Computed values

- Al2S3 [C2/m], -1% biaxial strain in the (001) plane: HSE06+D3(BJ) calculated smallest direct gap 3.279 eV, energy relative to the unstrained cell 1.813 meV/atom, mean in-plane stress, positive in tension -1.360 GPa [measured: unstrained Al2S3 (α, P61): band gap = 4.1 eV (300 K)]
- B3 K1 S5 [P1]: DFT-HSE06 formation energy -0.71 eV per atom
- Co3Si [Pm-3m], +0.75% biaxial strain in the (111) plane: HISS (remark: without LO-TO splitting) highest zone-center phonon frequency 317 cm⁻¹
- Fe1 Ti1 [Cmmm]: DFT-r2SCAN (remark: doubtful) volume 13.6 Å³ per atom [measured: Fe1 Ti1 (Pm-3m): volume = 13.18 Å³/atom (diffraction)]
- TiSSe [Pnma]: DFT-r2SCAN density 4.039 g/cm³, mean distance to the nearest neighbour 2.463 Å, lattice constant a 11.83 Å, lattice constant b 3.509 Å, lattice constant c 6.292 Å, mean distance from the Ti site to its 7 nearest neighbours 2.649 Å
- KNaSe [P4/nmm]: r2SCAN+D4 formation energy -1.29 eV per atom
- YCo3B2 [P6/mmm], at 5 GPa: PET-OMat-S (machine-learned potential) volume 10.6 Å³ per atom [measured: YCo3B2 (P6/mmm) at ambient pressure: volume = 11.18 Å³/atom (diffraction)]
- P1 Rh1 Ti1 [F4̄3m]: MS2 calculated smallest direct gap 2.147 eV
- Li3 Zn1 [I4/mmm]: DFT-PBEsol resistivity at 300 K 13.0 μΩ cm
- Sn2 Ti1 Zr5 [I4/mmm], shear strain of +1.5% between the [001] and [110] directions: DFT-r2SCAN mean distance to the nearest neighbour 3.108 Å, shortest distance from Zr to its first shell of neighbours 3.108 Å, longest distance from Zr to its first shell of neighbours 3.155 Å
- CuAg4Sn [C2/m]: DFT-r2SCAN (remark: without LO-TO splitting) highest zone-center phonon frequency 169 cm⁻¹
- Br2 Cl2 Hg1 Na2 [Cmmm]: DFT-PBEsol (remark: doubtful) hole mass (harmonic mean over directions) 1.044 m_e
- stannite Cu₂ZnGeTe₄, +1.5% [100] uniaxial strain: HISS calculated band gap 0.76 eV
- Ba1 Se4 Sr1 Ti1 [P2₁/m]: DFT-HSE06 formation energy -1.86 eV per atom
- S2 Se1 Sn7 Te4 [R3m]: DFT-r2SCAN (remark: doubtful: the gap is so narrow that the bands may be inverted) hole mass (harmonic mean over directions) 1.146 m_e
- InGa2AlO6 [R-3], +1.5% biaxial strain in the (0001) plane, other dimensions held: DFT-r2SCAN static dielectric constant 14.0